## trigonal SnSi$_2$Ge$_3$(11-20) in P3m1, hydrogen-terminated film, 4.1 Å thick
GGA-PBEsol results
conduction band minimum below the vacuum level: 3.02 eV

## hexagonal ZnTe(11-20) in P6$_3$mc, 6.5 Å slab
WC results
conduction band minimum below the vacuum level: 3.51 eV
observed: ZnTe (F-43m): electron affinity = 3.5 eV (approximate value)

## Y$_2$Te$_2$Se, 2D slab
HSE03 results
conduction band minimum below the vacuum level: 4.80 eV

## trigonal ordered In$_{0.5}$Ga$_{0.5}$P(11-20) in P3m1, 6.1 Å slab
GGA-PBE results
conduction band minimum below the vacuum level: 4.39 eV

## BiSbSeTe2 in R3m, sheet, 2 layers
HSE06@PBE results
remark: doubtful
conduction band minimum below the vacuum level: 4.03 eV

## BaSnF₄ in P4/nmm, isolated sheet, 1-layer-thick film
HSE06@PBE results
conduction band minimum below the vacuum level: 1.21 eV

## MoS$_2$, 2D slab
GGA-PBE results
conduction band minimum below the vacuum level: 4.30 eV

## rhombohedral InSe in R3m, 2D slab, layer number N = 1
HSE03 results
conduction band minimum below the vacuum level: 4.10 eV
observed: InSe (layered, R3m): electron affinity = 4.45 eV (few layers)

## ZnSnSb$_2$, film, in (110) orientation,, thickness ~9 Å, As replacing the outermost Sb atoms
PBE+D3 results
conduction band minimum below the vacuum level: 4.41 eV

## trigonal Cs$_2$ZrF$_6$(10-10) in P-3m1, 10.7 Å slab
HSE06@PBE results
conduction band minimum below the vacuum level: 0.53 eV

## GeTiO3 in R-3, sheet, 1 layer
GGA-PBE results
conduction band minimum below the vacuum level: 3.83 eV

## rhombohedral AgInGe$_2$O$_6$(11-20) in R-3, 5.2 Å slab
GGA-PBEsol results
conduction band minimum below the vacuum level: 4.84 eV

## CuCl, (110) film, about 9 Å thick
GGA-PBEsol results
conduction band minimum below the vacuum level: 4.13 eV

## I-Cu2WS4 in I-42m, sheet, 1 layer
HSE03 results
conduction band minimum below the vacuum level: 3.96 eV

## AuBr in P42/ncm, sheet, 3 layers
PBE+D3(BJ) results
conduction band minimum below the vacuum level: 3.69 eV

## trigonal ordered HgS$_{0.5}$Se$_{0.5}$(11-20) in P3m1, 6.4 Å slab
PBE+D3 results
conduction band minimum below the vacuum level: 4.37 eV

## α-cristobalite SiO$_2$(0 0 1) in P4$_1$2$_1$2, 7.0 Å slab
PBE+D3(BJ) results
conduction band minimum below the vacuum level: 4.56 eV
observed: SiO2 (amorphous): electron affinity = 0.9 eV (298 K)

## As3P in R-3m, (10-11) surface, 5.4 Å film
SCAN results
conduction band minimum below the vacuum level: 4.03 eV

## orthorhombic KNaTe(0 0 1) in Pnma, 18.7 Å slab
GGA-PBE results
conduction band minimum below the vacuum level: 1.75 eV

## monoclinic ordered Ge$_{0.4}$Si$_{0.6}$(0 0 1) in C2/m, hydrogen-terminated film, 16.0 Å thick
r²SCAN results
conduction band minimum below the vacuum level: 3.69 eV

## trigonal ordered Cd$_{0.5}$Mg$_{0.5}$S$_{0.5}$Se$_{0.5}$(11-20) in P3m1, 4.2 Å slab
HSE06@PBE results
conduction band minimum below the vacuum level: 3.31 eV

## trigonal ordered Cd$_{0.5}$Hg$_{0.5}$S$_{0.5}$Te$_{0.5}$(11-20) in P3m1, 6.5 Å slab
GGA-PBEsol results
conduction band minimum below the vacuum level: 4.00 eV

## ZrTiO4 in I-4m2, (100) surface, 3.9 Å film
GGA-PBE results
conduction band minimum below the vacuum level: 3.64 eV

## CuPt-ordered Ga$_{0.5}$Al$_{0.5}$As(11-20) in R3m, 4.0 Å slab
GGA-PBE results
conduction band minimum below the vacuum level: 3.75 eV

## BiCuSeO in P4/nmm, (100) surface, 3.9 Å film
PBE+D4 results
conduction band minimum below the vacuum level: 3.23 eV

## SnO2 in P42/nmc, (100) surface, 14.4 Å film
DFT-LDA results
conduction band minimum below the vacuum level: 6.75 eV
observed: SnO2 (P42/mnm): electron affinity = 4.8 eV

## KO4Cl in Pnma, (001) surface, 7.3 Å film
PBE+D3(BJ) results
conduction band minimum below the vacuum level: 1.88 eV

## rhombohedral ordered Zn$_{0.5}$Hg$_{0.5}$Te(11-20) in R3m, 9.0 Å slab
GGA-PBE results
conduction band minimum below the vacuum level: 4.10 eV

## tetragonal ordered Ge$_{0.5}$Si$_{0.5}$O$_2$(1 1 0) in I4$_1$md, 6.5 Å slab
RPBE results
conduction band minimum below the vacuum level: 5.76 eV

## ordered BiSbS$_{1.5}$Te$_{1.5}$, 2D slab
DFT-LDA results
conduction band minimum below the vacuum level: 4.92 eV

## trigonal CaZn$_2$As$_2$(10-11) in P-3m1, 6.4 Å slab
GGA-PBE results
conduction band minimum below the vacuum level: 3.82 eV

## trigonal Ga$_2$AlP$_3$(11-20) in P3m1, 7.7 Å slab
PBE+D3 results
conduction band minimum below the vacuum level: 4.19 eV